Computed values

DFT (PBEsol) run on MnCu4S5 (No. 82), +1% biaxial strain parallel to (001) finished: calculated band gap = 0.00 eV
DFT (r2SCAN) run on Ag4Cl2IBr (No. 82) finished: hole mass (harmonic mean over directions) = 0.720 m_e
DFT (PBEsol) run on Mn2P (No. 140) finished: density of states within about 0.2 eV of the Fermi level = 1.199 states/eV per atom
PET-OMat-S (machine-learned potential) run on In4AlAsSb4 (No. 160), ε_biax = -1.5% in the (0001) plane, all other strains zero finished: energy relative to the unstrained cell = 4.783 meV/atom, mean in-plane stress, positive in tension = -1.590 GPa
SevenNet-0 (machine-learned potential) run on SmAuGe (No. 36), -1% biaxial strain parallel to (0001) finished: energy relative to the unstrained cell = 1.258 meV/atom, mean in-plane stress, positive in tension = -0.892 GPa
DFT (PBEsol) run on SrHfS3 (No. 140) finished: volume = 22.7 Å³ per atom
PBEsol+DMFT run on Zr8Rh (No. 139) finished: largest lasting moment of a d shell in the paramagnet = 0.037 μB, largest instantaneous moment of a d shell = 1.235 μB, mass enhancement of the quasiparticles = 1.005
DFT (PBEsol) run on Hf3ZrO8 (P-4m2) finished: volume = 10.9 Å³ per atom
r2SCAN+D3(BJ) run on C16H16N2Te4 (No. 2) finished: density = 2.644 g/cm³, mean distance to the nearest neighbour = 1.238 Å, lattice constant a = 7.166 Å, lattice constant b = 7.794 Å, lattice constant c = 9.647 Å, mean distance from the Te site to its first shell of neighbours = 2.083 Å
DFT (PBEsol) run on Sc2Ti2Ni7Pd5 (No. 121) finished: density of states within about 0.4 eV of the Fermi level = 0.752 states/eV per atom
DFT (r2SCAN) run on ScYAsSb (No. 160) finished: formation energy = -1.47 eV per atom
DFT (PBEsol) run on scheelite-type PbWO4 (No. 88) finished: calculated smallest direct gap = 3.193 eV [measured: band gap 3.9 eV (scheelite)]
DFT (r2SCAN) run on Li2CsICl2 (No. 121) finished: mean electron effective mass = 0.43 electron masses
rigid-ion Morse (force field) run on Sn2GeSiO8 (No. 82) finished: lowest optical phonon at the zone centre (negative if imaginary) = 44.80 cm⁻¹
r2SCAN+rVV10 run on VCl3, sheet, on the lattice of TiCl3 finished: calculated band gap = 0.50 eV
PET-OMAD-S (machine-learned potential) run on LaPd2Al2 (No. 129), +1% biaxial strain parallel to (001) finished: volume = 19.3 Å³ per atom
PET-OMat-S (machine-learned potential) run on TaWCo3Ni3 (Amm2) finished: formation energy = -0.19 eV per atom
hybrid DFT (HSE06) run on Mo3WO12 (No. 8), ε_biax = +3% in the (001) plane, all other strains zero finished: calculated smallest direct gap = 3.393 eV
TASK run on Y2NiPdAs2 (No. 26), -0.8% uniaxial deformation along [010] finished: calculated band gap = 0.00 eV
r2SCAN+SOC run on CBr3F3Si (C2/m) (remark: doubtful: it includes the strain energy of another functional's geometry) finished: formation energy = -1.39 eV per atom
LAK run on hexagonal close-packed Ru, +1.5% uniaxial deformation along [11-20] finished: density of states within about 0.2 eV of the Fermi level = 0.836 states/eV per atom, mean Fermi velocity = 6.329 10⁵ m/s, energy relative to the unstrained cell = 4.433 meV/atom, uniaxial stress, positive in tension = 6.394 GPa
OFR2 run on TaSn2 (Fddd) finished: volume = 22.0 Å³ per atom [measured: volume 22.04 Å³/atom (diffraction)]
DFT (PBEsol) run on MnP-type PdGe finished: density of states within about 0.2 eV of the Fermi level = 0.242 states/eV per atom
hybrid DFT (HSE06) run on Cs2YScSe4 (P-3m1), +2.4% biaxial strain in the (11-20) plane finished: lattice constant a = 4.207 Å, lattice constant c = 16.95 Å, density = 4.663 g/cm³, mean distance to the nearest neighbour = 3.027 Å, shortest distance from Sc to its first shell of neighbours = 2.783 Å, longest distance from Sc to its first shell of neighbours = 2.839 Å